First-principles data

## Sb4SeTe5 (P1, #1)
SevenNet-0+D3(BJ) (machine-learned potential) results
min. optical phonon freq. at Γ (imag. as negative): 27.53 1/cm

## HfTi3N4 (Cmmm, #65), +1.5% [100]/[010] shear strain
GFN1-xTB (tight binding) results
energy difference ΔE with respect to the unstrained lattice: 0.732 meV/atom
shear stress: 1.655 GPa

## NbMo5 (Cmmm, #65), under biaxial strain of +2% in the (001) plane
GGA-PBEsol results
longest Mo–X distance (X = first-shell neighbor): 3.213 Å
out-of-plane strain ε⊥ for the (001) orientation: -1.830 %

## CoAu6Si (P4/mmm, #123), constrained to the CoPd6Si lattice
GGA-PBE results
magnetic moment per atom: 0.00 μB/atom

## Hf2SnO6 (P-3m1), at 10 GPa
PW91 results
effective mass of electrons: 0.68 m0

## Sn2ZrTiO6 (Pmm2, #25)
SevenNet-l3i5 (machine-learned potential) results
formation energy from the elements: -2.31 eV per atom

## C15 CaPd2 (Fd-3m), at 1.5 GPa
optB88-vdW results
density of states N(E) averaged over approximately EF ± 0.2 eV: 0.520 states/eV per atom

## NaYBi6 (P4/mmm, #123)
GGA-PBEsol results
length of lattice vector a: 4.824 Å
c lattice constant: 9.985 Å
mass per unit volume: 9.758 g/cm^3
⟨dNN⟩: 3.411 Å
shortest Y–neighbor distance in the first coordination shell: 3.411 Å
longest Y–X distance (X = first-shell neighbor): 3.459 Å

## AlGaMgS4 (R3m, #160)
r²SCAN results
calculated direct band gap: 0.458 eV

## HfGe (Fm-3m, #225)
PET-OMAD-S (machine-learned potential) results
volume: 19.3 Å^3/atom

## WSSe (P-3m1, #164), under biaxial strain of +1.2% in the (0001) plane
r2SCAN+rVV10 results
calculated direct band gap: 1.678 eV
measured: WSSe (alloy, P63/mmc): optical gap = 1.77 eV (1 layer, micro-photoluminescence peak)

## D019 Ti3In
GGA-PBEsol results
remark: doubtful
density of states N(E) averaged over approximately EF ± 0.2 eV: 0.851 states/eV per atom

## Pb2SSe (R-3m, #166)
GGA-PBE results
mass per unit volume: 7.677 g/cm^3
⟨dNN⟩: 3.032 Å
length of lattice vector a: 4.315 Å
c lattice constant: 21.14 Å
min. NN distance for Pb: 3.013 Å

## In3AlN3As (Pmmm, #47)
DFT-LDA results
calculated electronic band gap: 0.00 eV

## Sc2AlGaO6 (Cm), at 12 GPa
GGA-PBEsol results
effective mass of electrons: 0.65 m0

## NaSr2CBr (P4mm, #99), under uniaxial strain of +1.5% in the [100] direction
GGA-PBE results
density of states N(E) averaged over approximately EF ± 0.2 eV: 0.299 states/eV per atom
energy difference ΔE with respect to the unstrained lattice: 0.363 meV/atom
uniaxial stress (tension positive): 0.332 GPa

## TiSSe, free-standing 2D crystal, constrained to the HfSSe lattice
GGA-PBEsol results
remark: doubtful: the gap is so narrow that the bands may be inverted
mh* (harmonic average over directions): 0.109 m0

## Hf3Nb3C4 (P3m1, #156)
GGA-PBE results
density of states N(E) averaged over approximately EF ± 0.2 eV: 0.489 states/eV per atom

## WTiV2O8 (C2/m), +1.5% uniaxial strain along [100]
PET-OMat-S (machine-learned potential) results
energy difference ΔE with respect to the unstrained lattice: 0.978 meV/atom
uniaxial stress (tension positive): 1.981 GPa

## Pt2GeSi (Pmn2_1, #31)
revTPSS results
density of states N(E) averaged over approximately EF ± 0.2 eV: 0.227 states/eV per atom

## CrS2 (P-3m1), +2.4% uniaxial strain along [1-100], other dimensions held
DFT-LDA results
density of states N(E) averaged over approximately EF ± 0.2 eV: 0.682 states/eV per atom
mean carrier speed at the Fermi energy: 2.643 10⁵ m/s
degree of spin polarisation around EF: 84.53 %
largest local magnetic moment (spin contribution): 2.211 μ_B

## TiSi2O6 (C222, #21)
GW (G₀W₀@PBE) results
calculated direct band gap: 7.248 eV

## zinc-blende indium arsenide (F-43m, #216)
PBE+D3 results
volume: 29.2 Å^3/atom
measured: volume = 27.79 Å³/atom (diffraction)

## In2Ga4ScAlSe12 (P1), -1.5% biaxial strain in the (010) plane
PBEsol0 results
calculated direct band gap: 2.171 eV

## TiSeN2S (I-4m2)
GGA-PBE results
density of states N(E) averaged over approximately EF ± 0.2 eV: 0.677 states/eV per atom

## wurtzite cadmium sulfide (P6_3mc, #186)
PET-OMat-S+D3(BJ) (machine-learned potential) results
volume: 25.2 Å^3/atom
measured: volume = 25.12 Å³/atom (diffraction)

## Hf2Zn (I4/mmm, #139)
DFT-LDA results
volume: 18.4 Å^3/atom

## CaSrTi2O6 (P4/mmm, #123)
revPBE results
calculated electronic band gap: 1.80 eV

## Mn3AlC (Pm-3m, #221), FM spin arrangement
WC results
remark: doubtful: it includes the strain energy of another functional's geometry
formation energy from the elements: -0.24 eV per atom

## TaW2MoN4 (P3m1), +2.4% biaxial strain in the (0001) plane
GGA-PBEsol results
density of states N(E) averaged over approximately EF ± 0.2 eV: 0.722 states/eV per atom
energy difference ΔE with respect to the unstrained lattice: 11.09 meV/atom
average in-plane stress (σxx + σyy)/2 (tensile > 0): 6.254 GPa

## HfWSi4 (Cmmm)
GGA-PBEsol results
density of states N(E) averaged over approximately EF ± 0.2 eV: 0.326 states/eV per atom

## zinc-blende ZnS (F-43m), +2.4% biaxial strain in the (001) plane
PET-OMat-S+D3(BJ) (machine-learned potential) results
volume: 19.8 Å^3/atom
measured: unstrained ZnS (F-43m): volume = 19.78 Å³/atom (diffraction)